NaPbSeCl (space group R3m) by MS2 => energy of formation -1.1 eV/atom
MoP (space group P63/mmc) by DFT-PBEsol => longitudinal speed of sound in a polycrystal 7.723 km/s, transverse speed of sound in a polycrystal 4.574 km/s, elastic Debye temperature 623.5 K; vs lab value: MoP (hexagonal WC-type, P-6m2): Debye temperature = 573 K (single crystal, calorimetric, specific heat)
Fr2RbH3 (space group I4/mmm) by revTPSS => volume 32 Å³/atom
SnGe6Si (space group P3m1) by mBEEF (remark: doubtful: it includes the strain energy of another functional's geometry) => energy of formation 0.1 eV/atom
Ba2Ag2AsBi (space group P-6m2) by r2SCAN+SOC => density of states within about 0.2 eV of the Fermi level 0.053 states/eV per atom
Mg2CdO3 (space group Immm) by DFT-PBEsol => lowest optical phonon at the zone centre (negative if imaginary) 128.7 cm⁻¹, mean electronic relative permittivity 4.246, long-wavelength refractive index (mean over directions) 2.061
Sr2CuIn3 (space group Cm), with the lattice vectors of Sr2AuIn3 by HISS => density of states within about 0.2 eV of the Fermi level 0.400 states/eV per atom
TaNi (space group P4/nmm) by mBEEF => density of states within about 0.2 eV of the Fermi level 0.536 states/eV per atom, mean Fermi velocity 4.598 10⁵ m/s
Si5CGe4 (space group I-4m2), at a pressure of 3 GPa by r2SCAN+SOC => density of states within about 0.2 eV of the Fermi level 0.031 states/eV per atom
Mg3Ag2In (space group P4/mmm) by DFT-PBEsol => density of states within about 0.2 eV of the Fermi level 0.281 states/eV per atom
Ti6N (space group P-31m), (0001) in-plane biaxial strain of +1.5%, no out-of-plane cell relaxation by MS2 => density of states within about 0.2 eV of the Fermi level 0.762 states/eV per atom
C49 HfSi2 (space group Cmcm), +1.5% biaxial strain in the (010) plane by DFT-HSE06 => lowest optical phonon at the zone centre (negative if imaginary) 103.9 cm⁻¹